Calculated properties

Within DFT (PBEsol), the (11-20) face of InGaZnO4 (indium gallium zinc oxide) (R3m) (film thickness 6.6 Å) is found to have an E_vac − E_VBM of 6.38 eV.

the α-quartz silicon dioxide(0001) surface (film thickness 11.0 Å) was studied in DFT (PBEsol), where its E_vac − E_VBM equals 8.39 eV. Measurements on SiO2 (amorphous) find an ionisation energy of 9.4 eV.

Within PBE+D3(BJ), a 2D sheet of Sn2PtS2Se4 (Cm) (1-layer) is found to have an E_vac − E_VBM of 5.67 eV.

Within HSE06 hybrid DFT, a 2D sheet of Sn2SSe (remark: doubtful) is found to have an E_vac − E_VBM of 4.58 eV.

Within DFT (PBE), the (100) surface of Sr2HfRuO6 (I4/m) (8.5 Å film) is found to have an E_vac − E_VBM of 4.27 eV.

the SiGeN2O(100) surface (P2_1) (film thickness 4.8 Å) was studied in DFT (PBE), where its E_vac − E_VBM equals 6.88 eV.

Within HSE06 hybrid DFT, a 2D sheet of SnSSe (remark: doubtful) is found to have an E_vac − E_VBM of 6.83 eV.

Within r2SCAN meta-GGA, a 2D sheet of Sb4AsTe4Br (remark: doubtful) is found to have an E_vac − E_VBM of 5.40 eV.

A sheet of As (Cmce) (1 layer) was studied in rev-vdW-DF2, where its E_vac − E_VBM equals 4.54 eV.

A 2D sheet of SnP2S6 (R3) (1-layer) was studied in PBE+D3(BJ), where its E_vac − E_VBM equals 6.19 eV.

Within DFT-LDA, a 2D sheet of α-germanium(II) sulfide (2-layer) is found to have an E_vac − E_VBM of 5.03 eV. In the lab, GeS (orthorhombic (GeS-type, Pnma)) shows an ionisation energy of 5.7 eV (photoemission).

Within PBE+D3(BJ), the (110) surface of LaSO (Cmce) (5.4 Å film) is found to have an E_vac − E_VBM of 4.10 eV.